{"compound": "hexagonal Co3Si5 (cobalt silicide)", "space_group": "P-6m2, #187", "method": "DFT-r2SCAN", "calculated band gap [eV]": 0.00}
{"compound": "orthorhombic Ti-Nb-Mo-Al compound Ti4NbMoAl2", "space_group": "Amm2, #38", "method": "DFT-r2SCAN", "shear modulus [GPa]": 56.3, "Young's modulus [GPa]": 149}
{"compound": "orthorhombic Ta-Os-Au compound Ta24Os5Au3", "space_group": "C222, #21", "method": "DFT-r2SCAN", "bulk modulus [GPa]": 242}
{"compound": "orthorhombic La-Ni-In compound La2Ni2In", "space_group": "Pbam, #55", "measured": "La2Ni2In (tetragonal Mo2FeB2 type, P4/mbm): band gap 0 eV (metallic, no gap)", "method": "DFT-r2SCAN", "calculated band gap [eV]": 0.00}
{"compound": "BeMnO3", "space_group": "R-3", "system": "(0001) surface", "method": "r²SCAN+U", "surface energy [J/m2]": 0.17}
{"compound": "Y2Cu2O5", "space_group": "Pmmn", "method": "r²SCAN+U", "bulk modulus [GPa]": 119}
{"compound": "monoclinic Ta-Mn-Co-Al compound Ta4Mn5CoAl2", "space_group": "C2/m, #12", "system": "(111) face", "method": "DFT-r2SCAN", "surface energy [J/m2]": 2.73}
{"compound": "cubic CuSi2 (copper silicide)", "space_group": "Fm-3m, #225", "method": "DFT-r2SCAN", "volume [Å³/atom]": 14.7}
{"compound": "monoclinic BaRh2Ge2As4", "space_group": "P21, #4", "method": "DFT-r2SCAN", "volume [Å³/atom]": 21.9}
{"compound": "monoclinic GeMoO5", "space_group": "Cc, #9", "method": "r²SCAN+rVV10", "net moment [μB/atom]": 0.00}
{"compound": "monoclinic Ba4Ni5Si4O20", "space_group": "C2/m, #12", "method": "r²SCAN+U", "energy of formation [eV/atom]": -2.36}
{"compound": "monoclinic B2S3", "space_group": "Cm, #8", "method": "DFT-r2SCAN", "shear modulus [GPa]": 9, "Young's modulus [GPa]": 21}
{"compound": "triclinic Sr2Y2Se5 (strontium yttrium selenide)", "space_group": "P-1, #2", "method": "DFT-r2SCAN", "density [g/cm³]": 4.50, "energy above competing phases [meV/atom]": 24, "cohesive energy [eV/atom]": 4.99}
{"compound": "trigonal GeC2Br2", "space_group": "P-3m1, #164", "method": "r²SCAN+D4", "volume [Å³/atom]": 22.8}
{"compound": "Mn4Ta2O9", "space_group": "P-3c1", "measured": "band gap 3.5 eV (powder, UV-vis diffuse reflectance)", "method": "r²SCAN+U", "calculated band gap [eV]": 3.14}
{"compound": "trigonal SrNbO2 (strontium niobium oxide)", "space_group": "P-3m1, #164", "method": "the learned potential PET-MAD, at its own relaxed structure and not DFT's", "volume in a learned potential, at its own relaxed structure [Å³ per atom]": 15.87, "formation energy in a learned potential, at its own relaxed structures [eV per atom]": -2.183, "energy above rivals in a learned potential, at its own relaxed structures [meV per atom]": 518}